Simulation summary

DFT (LDA) gives BaCuGe$_3$ (I4mm) a computed E$_{gap}$ of 0.00 eV.
DFT-HSE06 gives TiNbCuAl$_5$ (P4/mmm) a DOS within ~0.2 eV of E$_F$ of 0.479 states/eV per atom.
DFT-HSE06 predicts that CsKAg2Te2 (P-3m1) (on the lattice of CsKNa2Te2) has a computed lowest direct bandgap of 1.454 eV.
PET-OMAD-S (machine-learned potential) predicts that SnGe$_5$C$_2$ (Cmm2) (remark: without LO-TO splitting) has a top zone-centre optical mode of 542 cm-1.
SevenNet-0 (machine-learned potential) gives Rb$_2$Li$_2$PtO$_4$ (C2/m) an incompressibility of 69 GPa.
MACE-MPA-0 (machine-learned potential) gives calcium metatantalate (C2/m) a shear modulus (VRH average) of 52.09 GPa, a Hill-averaged Young's modulus of 132.4 GPa, a highest phonon frequency at q = 0 for the cell used in the calculation of 810.1 cm-1, a ν (Hill average) of 0.271, a v$_L$ (polycrystal) of 5.070 km/s and a polycrystalline transverse sound velocity of 2.842 km/s.
DFT-PBEsol predicts that LiSrCuF$_6$ (P312) has a C44 of 38.32 GPa, a maximum spin magnetic moment on a single atom of 1.129 μB, a ν (Hill average) of 0.308, a v$_L$ (polycrystal) of 4.983 km/s, a polycrystalline transverse sound velocity of 2.625 km/s and a Debye characteristic temperature from elastic data of 370.7 K.
DFT-r2SCAN gives La$_2$Ag$_3$AuSi$_4$ (C222) (3 GPa) (remark: without LO-TO splitting) a top zone-centre optical mode of 445 cm-1.
PET-OMAD-S (machine-learned potential) gives WTaAl$_6$ (C2/m) a frequency of the lowest Γ-point optical mode (negative values denote imaginary frequencies) of 99.57 cm-1.
vdW-DF3-opt2 predicts that FeSi-type RuSi (P213) (+1% uniaxial strain along [110], other dimensions held) has a computed E$_{gap}$ of 0.20 eV. In the lab, unstrained RuSi (P213) shows a band gap of 0.31 eV (activated resistivity).
r2SCAN+D4 gives beryllium telluride (P4$_2$/mnm) ([110] axis strained uniaxially by -1%) a mean atomic volume of 23.4 Å3/atom.
DFT-PBEsol gives Ba$_2$IrAuN (P4/mmm) a mean atomic volume of 24.1 Å3/atom.
HSE12s predicts that NbAuAl (I4mm) has a computed E$_{gap}$ of 0.00 eV.
DFT-PBEsol gives V$_2$W$_2$CN (I$\bar{4}$m2) (in the unit cell of Ti$_2$W$_2$CN) a phonon resistivity ρ$_{ph}$ perpendicular to c at room temperature of 64.62 micro-ohm cm, a phonon-limited electrical resistivity ρ$_c$ at room temperature of 77.35 micro-ohm cm, an EPC constant λ of 0.867 and an electron mean free path at room temperature of 1.794 nm.
MACE-MPA-0 (machine-learned potential) predicts that KNa$_2$BiBr$_6$ (R3) ((0001)-plane biaxial strain: +1.6%) has a total energy per atom referenced to zero strain of 1.285 meV per atom and an average in-plane stress (σ$_{xx}$ + σ$_{yy}$)/2 (tensile > 0) of 0.365 GPa.
MACE-MPA-0 (machine-learned potential) gives Ti$_2$MoVN$_4$ (P3m1) (in the unit cell of Cr$_2$MoVN$_4$) (remark: without LO-TO splitting) a top zone-centre optical mode of 645 cm-1.